At the hybrid DFT (HSE06) level, a (112̄0)-oriented ordered CdS₀.₅Se₀.₅ surface (P3m1) (thickness t = 10.5 Å) shows a calculated energy band gap of 2.52 eV.
At the PBEsol0 level, a sheet of HfZrS2Te2 shows a calculated energy band gap of 0.76 eV.
At the PBE0+D3(BJ) level, BaSrTi2O6 (R3m) shows a calculated energy band gap of 4.38 eV. In experiments on BaSrTi2O6 (alloy, Pm-3m), the band gap is 3.46 eV (film, optical absorption edge).
At the DFT (LDA) level, a (101) film of ZnGa2S4 (about 9 Å thick (on the ordered crystal's own axes), with Te for the outermost S) shows a calculated energy band gap of 1.42 eV.
At the DFT (r2SCAN) level, ThCr2Si2-type BaRu₂As₂ shows a calculated energy band gap of 0.00 eV. As measured, it has a band gap of 0 eV (a metal, no gap).
According to DFT (PBE), a (112̄0)-oriented Cs₂NaBr₃ surface (P3̄m1) (thickness t = 4.7 Å) has a calculated energy band gap of 4.09 eV.
According to DFT (LDA), ordered LiAl₀.₅Ga₀.₅C (P4̄m2) has a calculated energy band gap of 0.92 eV.
According to DFT (PBEsol), BN (F4̄3m) has a calculated energy band gap of 4.28 eV. In experiments on BN (F-43m), the band gap is 6.0 eV (cubic (zincblende), indirect).